Simulation summary

| crystal | space group | system | functional | remark | formation energy per atom [eV per atom] | measured |
|---|---|---|---|---|---|---|
| Bi2Ta3NbGe4Sb2 | I4mm | - | PBE+rVV10L | doubtful: it includes the strain energy of another functional's geometry | -0.13 | - |
| Sb4Se3S3 | P2/m | sheet, 1 layer | PET-OMat-S+D3(BJ) (machine-learned potential) | - | -0.25 | - |
| As1 Ga2 In4 P3 Sb2 | Cm | - | DFT-r2SCAN | doubtful: it includes the strain energy of another functional's geometry | -0.30 | - |
| CsCl-type LaZn | - | - | PET-MAD-S 1.6 (machine-learned potential) | - | -0.32 | formation enthalpy = -60 kJ/mol (give or take 0.053, at 298 K, by solution calorimetry in tin) |
| C4 Ta1 W3 | Pm-3m | - | DFT (LDA) | doubtful: it includes the strain energy of another functional's geometry | -0.05 | - |
| ZrO2 (zirconium oxide) | Pca21 | - | DFT-PBEsol | - | -3.54 | ZrO2 (monoclinic, P21/c): formation enthalpy = -258.5 kcal/mol (298 K) |
| ZnO | P42/mnm | - | WC | doubtful: it includes the strain energy of another functional's geometry | -1.43 | ZnO (P63mc): formation enthalpy = -83.17 kcal/mol (powder, 298 K, inactive, BET 0.5 m2/g) |
| ordered PtS0.4Se1.6 | P-3m1 | - | PBE+D3(BJ) | - | -0.39 | - |